DFT results

* HfCrP, (001) film, about 8 Å thick, with Zr for the outermost Hf: DFT (LDA) electronic density of states near the Fermi level (within about 0.2 eV) 0.849 states/eV per atom
* (010) monoclinic As1 Ge1 P1 Zn1 surface [Cc], 15.7 Å slab: DFT (r2SCAN) CBM depth below vacuum 4.57 eV
* chalcopyrite zinc germanium arsenide, Se replacing Zn, site fraction 1/16: DFT (PBEsol) substitution energy E_sub 2.20 eV
* rhombohedral Cl1 Cs1 F2 [R3̄m], I replacing Cl, site fraction 1/8: MACE-MPA-0 (machine-learned potential) substitution energy E_sub -0.63 eV
* trigonal Al4 As1 In2 P5 [P3m1], neutral P vacancy (site 5 of 5), periodic cell with 48 atoms: DFT (LDA) (remark: doubtful: the moment doesn't fit the electron count, so bands are partly filled on this k-mesh) computed largest energy gap near the Fermi level 0.213 eV, computed energy gap between occupied and unoccupied states 0.000 eV
* (100) tetragonal Al4 Ti2 Y1 surface [I4/mmm], 6.8 Å slab: DFT (PBEsol) γ_surf 1.85 J/m²
* Sr2Ir4InSb3 [P-4m2], neutral Sb vacancy (5-fold site), 40-atom cell: DFT (PBEsol) electronic density of states near the Fermi level (within about 0.4 eV) 0.548 states/eV per atom
* (110) orthorhombic Ca1 H4 Pt1 surface [Immm], 12.0 Å slab: hybrid DFT (HSE06) ionisation energy 6.02 eV
* monoclinic Cl6 Hg3 Se2 Zr1 [P2₁/c]: HSE06+D3 computed largest energy gap near the Fermi level 3.904 eV, computed energy gap between occupied and unoccupied states 3.904 eV
* triclinic Au2 Cu3 Pt2 [P1̄]: r2SCAN+SOC (remark: doubtful: it includes the strain energy of another functional's geometry) formation energy per atom -0.06 eV per atom
* (001) orthorhombic Cu1 Ge1 Ta1 surface [Pnma], 7.4 Å slab: DFT (r2SCAN) electronic density of states near the Fermi level (within about 0.2 eV) 0.485 states/eV per atom
* (010) tetragonal Ag1 Cl7 Cs2 surface [I4/mmm], 3.8 Å slab: DFT (r2SCAN) ionisation energy 6.65 eV
* cubic BaY₂O₄ (barium yttrium oxide) [Fd3̄m], Ca replacing Ba, site fraction 1/8: DFT (r2SCAN) a-axis lattice constant 9.913 Å, average distance from the dopant site to its 4 nearest neighbors 2.320 Å, relative variation of the volume per atom -1.304 %
* (112̄0) rhombohedral Al2 Pt1 Sr1 surface [R3̄m], 6.5 Å slab: hybrid DFT (HSE06) computed electronic band gap 0.00 eV
* AuPb3 [I-42m]: DFT (PBEsol) volume per atom 26.5 Å3/atom [expt.: volume = 26.27 Å³/atom (diffraction)]
* orthorhombic MnTe₂ (manganese ditelluride) [Cmcm], neutral native Te interstitial, periodic cell with 24 atoms: PBEsol+DMFT largest paramagnetic-state d-shell local moment at long times 3.539 μB, max. instantaneous d moment 3.699 μB
* MnCr2O8 [P-3], sheet, 1 layer: r2SCAN+rVV10 magnetic moment per atom 0.27 μB per atom
* orthorhombic As3 Cs2 [Fmmm], Si replacing As (site 2 of 2), site fraction 1/18: DFT (PBEsol) (remark: doubtful: the moment doesn't fit the electron count, so bands are partly filled on this k-mesh) total magnetization of the cell 0.651 μB, highest spin moment of any atom 0.101 μB
* orthorhombic Al4 Ge1 O10 Ti1 [Amm2], Si replacing Al (site 2 of 2), doped with 25% silicon: DFT (r2SCAN) (remark: doubtful: the moment doesn't fit the electron count, so bands are partly filled on this k-mesh) total magnetization of the cell 0.723 μB, highest spin moment of any atom 0.341 μB
* monoclinic Cl7 K1 Mo2 O2 [C2/c]: DFT (r2SCAN) formation energy per atom -1.57 eV per atom
* In2VO5 [Cmcm], (001) surface, 10.3 Å film: hybrid DFT (HSE06) ionisation energy 6.64 eV
* tetragonal Ag1 Hf1 Pt6 [P4/mmm], neutral Ag-on-Pt antisite (next to 2 Ag, 2 Hf and 8 Pt), periodic cell with 32 atoms: rMS-RPBEl electronic density of states near the Fermi level (within about 0.4 eV) 0.733 states/eV per atom
* gillardite (H₆Cu₃NiO₆Cl₂), neutral Cu vacancy, 36-atom supercell, elemental reference states: DFT (PBEsol) (remark: doubtful) energy of formation 1.12 eV
* cubic Nb1 Ni5 [F4̄3m], Mo replacing Nb, site fraction 1/4: DFT (r2SCAN) substitution energy E_sub 1.32 eV
* tetragonal ordered ZnS₀.₂₅Te₀.₇₅ [I4̄2m]: DFT (r2SCAN) a-axis lattice constant 5.937 Å, cell length c 11.82 Å
* PdAu5InSb [Amm2]: PBEsol+DMFT largest paramagnetic-state d-shell local moment at long times 0.010 μB, max. instantaneous d moment 0.628 μB, quasiparticle mass enhancement factor m*/mb 1.004
* (100) tetragonal B2 C1 Ir2 La1 surface [I4/mmm], 9.6 Å slab: DFT (PBEsol) γ_surf 2.24 J/m²
* orthorhombic OsSi₂ (osmium disilicide) [Cmce], (001) facet, 10.3 Å slab: HISS computed electronic band gap 0.00 eV [expt.: bulk OsSi2 (orthorhombic, Cmce): band gap = 1.4 eV]
* Ca8AuBi5 [I-4], neutral Bi vacancy (site 1 of 2), 28-atom cell: DFT (r2SCAN) avg. 1NN radial relaxation around the defect (+ outward, − inward) 0.156 Å, max. displacement of host atoms 0.251 Å
* UPtSn [P-62m], (10-10) surface, 6.3 Å film: DFT (PBEsol) work function Φ 3.42 eV
* (101) tetragonal Cu1 Ge2 Hf1 surface [P4/nmm], 10.4 Å slab: r2SCAN+SOC work function Φ 4.92 eV
* hexagonal Na1 P1 Rb2 [P6₃/mmc], neutral Rb vacancy, periodic cell with 32 atoms: DFT (r2SCAN) avg. 1NN radial relaxation around the defect (+ outward, − inward) -0.170 Å, max. displacement of host atoms 0.455 Å